{"formula": "2H-CuAlO2", "sg": "P63/mmc", "xc": "hybrid DFT (HSE06)", "V/N [Å3/atom]": 10.0, "experiment": "volume 9.99 Å³/atom (diffraction)"}
{"formula": "ScGa₂", "sg": "P6/mmm", "xc": "DFT-PBEsol", "V/N [Å3/atom]": 17.1, "experiment": "ScGa2 (Imma): volume 18.06 Å³/atom (diffraction)"}